[vdW-DF] Ca₈H₂OSb₄ [I4/mmm]: volume = 25.3 Å³/atom
[r²SCAN] RbYOSe [Pmm2]: volume = 30.3 Å³/atom
[PBEsol] IrCo [R-3m], -1.6% biaxial strain in the (0001) plane: volume = 12.1 Å³/atom
[rigid-ion Morse (force field)] tetragonal CaO₃Ti perovskite: volume = 11.3 Å³/atom; vs experimental value: volume = 11.76 Å³/atom (298 K, diffraction)
[PBEsol] Cd₂O₆SiZr [Fm3̄m]: volume = 11.1 Å³/atom
[MACE-MPA-0 (machine-learned potential)] intermetallic Li₂MgPb [P6₃/mmc]: volume = 22.7 Å³/atom; vs experimental value: Li2MgPb (Fm-3m): volume = 19.49 Å³/atom (diffraction)
[PBEsol+D3(BJ)] lithium sulfide (Li₂S) [P4₂/mnm]: volume = 17.2 Å³/atom; vs experimental value: Li2S (Fm-3m): volume = 15.62 Å³/atom (diffraction)
[LDA] CaHfNbO₆Rb [F4̄3m]: volume = 12.9 Å³/atom
[PBEsol] lithium tantalum cobalt oxide (Li₄TaCo₃O₈) [R3̄m], -1.5% uniaxial strain along [0001]: volume = 8.9 Å³/atom
[PET-MAD-S 1.6 (machine-learned potential)] Mg₆S₅Se [P3m1]: volume = 23.3 Å³/atom
[PBE] Ti2NBr [Pmm2], +0.75% biaxial strain in the (001) plane: volume = 14.4 Å³/atom
[PBE+D3] indium gallium nitride (InGaN₂) [P3m1], -2% uniaxial strain along [11-20]: volume = 13.8 Å³/atom
[PBE] GeSi [Pmma], -3% biaxial strain in the (100) plane: volume = 21.1 Å³/atom
[SevenNet-l3i5 (machine-learned potential)] indium gallium copper oxide (InGaCuO₄) [R3m]: volume = 12.0 Å³/atom
[PBEsol] Li2GaAlO4 [Pc]: volume = 10.5 Å³/atom
[PBE] intermetallic PtFe [R3̄m]: volume = 14.1 Å³/atom; vs experimental value: PtFe (P4/mmm): volume = 13.80 Å³/atom (diffraction)
[PBEsol] B2 CoSi: volume = 10.4 Å³/atom
[PBEsol] platinum nickel germanide (PtNi₃Ge₄) [Pm]: volume = 14.0 Å³/atom
[PBE] barium strontium iridium oxide (BaSrIrO₄) [I4mm], -4.5% uniaxial strain along [100]: volume = 14.9 Å³/atom
[PBEsol] BaO₆PbSrTi [F4̄3m]: volume = 13.7 Å³/atom
[PBEsol] intermetallic Pd₂Zn [Cmcm], at 8 GPa: volume = 13.6 Å³/atom
[PET-OMAD-S (machine-learned potential)] hafnium titanium silicide (HfTiSi₄) [Amm2], -1.5% biaxial strain in the (010) plane: volume = 14.7 Å³/atom
[PBEsol] intermetallic PdNi₆Cu₂Sn₃ [P3̄m1], at 6 GPa: volume = 12.7 Å³/atom
[PBEsol] HfLaNaO₆Sn [I4̄]: volume = 13.0 Å³/atom